First-principles data

LaPO4 (space group P21/c) was studied in DFT (PBEsol), where its lattice constant a equals 6.466 Å, its b-axis lattice constant equals 7.065 Å, its c equals 8.243 Å and its unit cell parameter beta equals 126.23 degrees. Measurements on LaPO4 (P21/c) find a = 6.839, b = 7.075, c = 6.508 Å (monazite, P21/n setting, powder XRD, on the paper's own axes).
Within DFT (PBEsol), Ba4Ge3S9Cl2 (space group P63) is found to have a lattice constant a of 9.737 Å and a c of 11.984 Å. When Ba4Ge3S9Cl2 (P63) is measured, a = 9.82, c = 12.054 Å (hexagonal).
C15 GdFe2 (space group Fd-3m) was studied in revPBE+D3, where its lattice constant a equals 7.151 Å. When GdFe2 (Fd-3m) is measured, a = 7.43 Å (MgCu2 type, powder, X-ray diffraction).
Within AM05, lanthanum silver antimonide (LaAgSb₂) (space group #129) is found to have a lattice constant a of 4.379 Å and a c of 10.648 Å. As measured, it has a = 4.391, c = 10.848 Å (tetragonal ZrCuSi2-type, powder XRD).